According to PBEsol, 2H-copper scandium oxide has an a of 3.201 angstrom, a c of 11.30 angstrom, a crystallographic density D<sub>x</sub> of 4.653 g/cm^3, an average nearest-neighbor distance ⟨d<sub>NN</sub>⟩ of 1.888 angstrom and a mean Sc–neighbor distance (6 nearest neighbors) of 2.106 angstrom. As measured, it has a = 3.223, c = 11.413 Å.

At the r2SCAN level, ThNBr (P4/nmm) (remark: doubtful) shows a c of 8.143 angstrom. Experimentally, ThNBr (P4/nmm) has a = 4.11, c = 7.468 Å (PbFCl type).

According to PBE, AlInScN<sub>3</sub> (Cm) has a heat of formation of -0.96 eV atom⁻¹.

At the LDA level, a sheet of AsSbSe2Te (two layers, turned 180°, Se over Te) (remark: doubtful: the k-points may have missed a band edge, or a crossing of bands) shows an electron affinity of 4.83 eV.